Computed values

When a (111)-oriented HfTa$_{3}$Si$_{2}$ surface (Fmm2) is calculated with DFT (r2SCAN), the surface energy is 2.6 J/m². We ran DFT (PBEsol) on Zr4NbC4 (I4/m) and found that its magnetic moment is 0.0 μB per atom. We ran r2SCAN+rVV10 on TiTeS (P-3m1) and found that its volume is 23 Å³ per atom. We ran DFT (r2SCAN) on Rh$_{5}$Al$_{2}$As (Pbam) and found that its density is 9.74 g/cm³, its energy above competing phases is 47 meV/atom, its cohesive energy is 5.39 eV/atom and its states at Fermi level is 0.68 per eV per atom. When Ag2InGaSe4 (I-4) is calculated with hybrid DFT (HSE06), the volume is 27 Å³ per atom. When a (101)-oriented ThFeC surface (P4$_{2}$/mmc) is calculated with DFT (r2SCAN) (remark: on (101), with the saddle 0.44 eV below the gas), the barrier to splitting gaseous NH3 in r2SCAN is 0.00 eV. We ran DFT (r2SCAN) on Y$_{6}$Co$_{2}$Hg (Immm) and found that its bulk modulus is 55 GPa. We ran DFT (r2SCAN) on La$_{5}$N$_{4}$ (Immm) and found that its formation energy is -1.4 eV per atom. We ran r2SCAN+U+rVV10 on the (010) surface of Fe9O10 (P-1) and found that its surface energy is 1.2 J/m². When Ca$_{2}$CoSbO$_{6}$ (P2$_{1}$/c) is calculated with r2SCAN+U, the density is 5.12 g/cm³. We ran r2SCAN+rVV10 on Ag2MgSiSe4 (Pmn21) and found that its shear modulus is 14 GPa and its Young's modulus is 37 GPa. When ZnTiO3 (R-3) is measured, the density is 5.12 g/cm³ (298 K). We ran optB86b-vdW on ilmenite-type ZnTiO$_{3}$ and found that its density is 5.15 g/cm³ and its energy above competing phases is 7 meV/atom. When a neutral N vacancy in Ga3SiCN3 (Pm) is calculated with DFT (r2SCAN), the change of the net moment by a vacancy is 1 μB. We ran r2SCAN+rVV10 on a (101)-oriented chalcopyrite AgGaS$_{2}$ surface (I-42d) and found that its surface energy is 0.6 J/m². When a (011)-oriented Sr$_{2}$Zn$_{3}$O$_{5}$ surface (Immm) is calculated with DFT (r2SCAN), the surface energy is 1.0 J/m². When the (111) surface of BaPb2(SO4)3 (P1) is calculated with DFT (r2SCAN), the surface energy is 0.4 J/m². We ran r2SCAN+rVV10 on CoGa$_{2}$Se$_{4}$ (P-3m1) and found that its density is 5.51 g/cm³, its energy above competing phases is 35 meV/atom, its cohesive energy is 3.67 eV/atom and its states at Fermi level is 0.16 per eV per atom. We ran hybrid DFT (HSE06) on thortveitite-type Ca2As2O7 (C2/m) and found that its calculated least direct gap is 5.75 eV. When Rb3Na(O2)4 (I-42m) is calculated with r2SCAN+rVV10, the largest atomic moment is 0.32 μB, the magnetisation is 0.00 T and the lead of parallel spins over the best other order is -3 meV per magnetic atom. When a Hf interstitial defect (Hf$_{\mathrm{i}}$) in B-Ta$_{2}$O$_{5}$ is calculated with the study of a defect in DD-RSH-CAM (with r2SCAN's lattice and size correction), the defect's deepest level by DD-RSH-CAM, from the nearer band edge is 1.12 eV. We ran DFT (r2SCAN) on LiPdCdIn (F-43m) and found that its shear modulus is 31 GPa and its Young's modulus is 84 GPa. We ran DFT (r2SCAN) on ThPt4Ga6 (P-6m2) and found that its volume is 17 Å³ per atom. When Ni$_{5}$CuSi$_{3}$ (P6$_{3}$/mcm) is calculated with DFT (r2SCAN), the volume is 11 Å³ per atom. We ran an optimally tuned hybrid (PBE-based, with a spin-orbit correction) on Mg$_{2}$Te$_{3}$O$_{8}$ (C2/c) and found that its calculated excess of the least direct gap over the band gap, by the optimally tuned hybrid is 0.07 eV. We ran DFT (r2SCAN) on the (11-20) surface of HgCdS2 (P3m1) (remark: on (11−20), next to Cd and S) and found that its barrier to splitting adsorbed H2 in r2SCAN is 1.17 eV, its barrier to splitting gaseous H2 in r2SCAN is 1.105 eV, its energy of H2's fragments side by side in r2SCAN is 0.78 eV and its transition-state energy for splitting H2 in r2SCAN is 1.10 eV. We ran the study of a defect (r2SCAN, against HSE06's band edges, with one trapped carrier's self-interaction removed) on Ag on Zn's site in Zn3BeSe4 (P-43m) and found that its defect's formation energy in mid-gap, under the growth that favours it is 0.11 eV. Experiment gives RhAs2 (P21/c) a density of 8.09 g/cm³ (CoSb2 type, pycnometry). We ran r2SCAN+rVV10 on RhAs$_{2}$ (P2$_{1}$/c) and found that its density is 8.09 g/cm³, its energy above competing phases is -70 meV/atom and its cohesive energy is 4.56 eV/atom. We ran DFT (r2SCAN) on the (102) surface of Ba3InAs3 (Pnma) (remark: perhaps lowered by a distortion) and found that its surface energy is 0.5 J/m². We ran hybrid DFT (HSE06) on orthorhombic CaGeO$_{3}$ perovskite and found that its calculated band gap is 3.9 eV. We ran hybrid DFT (HSE06) on Ba$_{3}$NiO$_{4}$ (R-3c) and found that its calculated least direct gap is 3.59 eV. When BaMg$_{2}$Ge$_{2}$ (I4/mmm) is calculated with DFT (r2SCAN), the mean energy of a set of vacancies is 1.19 eV. When Rb$_{2}$Zn$_{3}$O$_{4}$ (C2/c) is calculated with a hybrid's calculation of manganese's light (HSE06 ΔSCF on r2SCAN+U's structure, scaled to measurement), the energy of Mn²⁺'s emission is 2.034 eV.